In experiments on CaV2O6 (C2/m), a = 10.063, b = 3.674, c = 7.04 Å (powder, synchrotron X-ray diffraction, on the paper's own axes). the calcium vanadium oxide CaV₂O₆ in C2/m was studied in revTPSS (remark: it relaxed far from the starting structure), where its cell parameter a equals 10.789 angstrom, its unit-cell edge length b equals 3.648 angstrom, its cell length c equals 7.212 angstrom and its interaxial angle β equals 100.69 degrees. Experimentally, ZnKF3 (Pm-3m) has a = 4.054 Å. perovskite ZnKF₃ in Pm3̄m was studied in r2SCAN+D4, where its cell parameter a equals 4.038 angstrom. When TiAl (tetragonal P4/mmm) is measured, a = 2.831, c = 4.067 Å (phase in multiphase Ta-doped Ti-Al alloy, XRD Rietveld refinement). gamma-TiAl in P4/mmm was studied in rVV10, where its cell parameter a equals 2.822 angstrom and its cell length c equals 4.066 angstrom. In the lab, MnCuO2 (C2/m) shows a = 5.592, b = 2.883, c = 5.892 Å (on the paper's own axes). crednerite (MnCuO₂) was studied in r2SCAN meta-GGA, where its cell parameter a equals 5.592 angstrom, its unit-cell edge length b equals 2.874 angstrom, its cell length c equals 5.880 angstrom and its interaxial angle β equals 104.10 degrees. In the lab, Ga4Pb4GeS12 (P-421c) shows a = 12.673, c = 6.128 Å. Within B3LYP, Ga₄Pb₄GeS₁₂ in P4̄2₁c is found to have a cell parameter a of 13.119 angstrom and a cell length c of 6.493 angstrom. Experiment gives GdPd (Cmcm) a = 3.736, b = 10.55, c = 4.548 Å (diffraction, on the paper's own axes). Within optB88-vdW, GdPd in Cmcm is found to have a cell parameter a of 3.786 angstrom, a unit-cell edge length b of 10.722 angstrom and a cell length c of 4.532 angstrom. Experiment gives CsTmCdTe3 (Cmcm) a = 4.457, b = 16.824, c = 11.696 Å (293 K, diffraction, on the paper's own axes). the cesium thulium cadmium telluride CsTmCdTe₃ in Cmcm was studied in revPBE, where its cell parameter a equals 4.573 angstrom, its unit-cell edge length b equals 17.883 angstrom and its cell length c equals 11.972 angstrom. Measurements on Ba3Bi2TeO9 (P-3c1) find a = 6.183, c = 14.864 Å (diffraction). Within vdW-DF3-opt2, Ba3Bi2TeO9 in P-3c1 is found to have a cell parameter a of 6.222 angstrom and a cell length c of 14.772 angstrom. Measurements on AlNb2C (P63/mmc) find a = 3.1, c = 13.8 Å (MAX phase). 211 MAX phase AlNb₂C was studied in r2SCAN+D3, where its cell parameter a equals 3.089 angstrom and its cell length c equals 13.893 angstrom. Experimentally, PrB6 (Pm-3m) has a = 4.131 Å (CaB6 type). the praseodymium boride PrB₆ in Pm3̄m was studied in DFT-LDA, where its cell parameter a equals 4.089 angstrom. Experiment gives AlHfPd2 (Fm-3m) a = 6.367 Å (295 K, powder X-ray diffraction). L21 AlHfPd₂ was studied in DFT (PBEsol), where its cell parameter a equals 6.355 angstrom. As measured, EuS (Fm-3m) has a = 5.97 Å. Within LAK, rock-salt EuS in Fm3̄m is found to have a cell parameter a of 5.956 angstrom. When SrCu2O2 (I41/amd) is measured, a = 5.469, c = 9.826 Å (powder). Within HSE06+D3, the strontium copper oxide SrCu₂O₂ in I4₁/amd is found to have a cell parameter a of 5.348 angstrom and a cell length c of 9.794 angstrom. When BAs (F-43m) is measured, a = 4.777 Å (cubic, 298 K). Within rVV10, c-BAs is found to have a cell parameter a of 4.837 angstrom. As measured, Au2HfAl (Fm-3m) has a = 6.55 Å (Cu2AlMn type, from two-phase alloy of this nominal composition, X-ray powder diffraction). Au2HfAl in Fm-3m was studied in vdW-DF3-opt2, where its cell parameter a equals 6.572 angstrom. As measured, Bi2Mg3 (P-3m1) has a = 4.675, c = 7.39 Å (hexagonal). Within optB86b-vdW, α-Bi₂Mg₃ is found to have a cell parameter a of 4.672 angstrom and a cell length c of 7.408 angstrom. Experiment gives GaNi (Pm-3m) a = 2.886 Å (B2). Within HSE06 hybrid DFT, beta-GaNi is found to have a cell parameter a of 2.884 angstrom. In experiments on AlTa2 (P42/mnm), a = 9.828, c = 5.232 Å (Nb2Al type). Within revTPSS, sigma-AlTa₂ is found to have a cell parameter a of 9.847 angstrom and a cell length c of 5.165 angstrom. CrB-type PdZr was studied in vdW-DF2, where its cell parameter a equals 3.496 angstrom, its unit-cell edge length b equals 10.638 angstrom and its cell length c equals 4.445 angstrom. As measured, NiZr (Cmcm) has a = 3.262, b = 9.972, c = 4.103 Å (orthorhombic Cmcm, 300 K, powder XRD, on the paper's own axes). Within r2SCANh, B33 NiZr is found to have a cell parameter a of 3.233 angstrom, a unit-cell edge length b of 10.047 angstrom and a cell length c of 4.049 angstrom. Experimentally, Al2MgO4 (Fd-3m) has a = 8.08 Å. normal spinel Al₂MgO₄ was studied in r2SCAN0, where its cell parameter a equals 8.030 angstrom. In experiments on Ta2AlC (P63/mmc), a = 3.079, c = 13.854 Å (polycrystal, experiment). Ta2AlC MAX phase in P63/mmc was studied in r2SCAN meta-GGA, where its cell parameter a equals 3.075 angstrom and its cell length c equals 13.932 angstrom. In the lab, IrSi3 (P63mc) shows a = 4.354, c = 6.628 Å (hexagonal). IrSi3 in P63mc was studied in OFR2, where its cell parameter a equals 4.734 angstrom and its cell length c equals 6.358 angstrom. Measurements on CrO2 (P42/mnm) find a = 4.41 Å. Within DFT (PBEsol), rutile CrO₂ in P4₂/mnm is found to have a cell parameter a of 4.393 angstrom and a cell length c of 2.889 angstrom.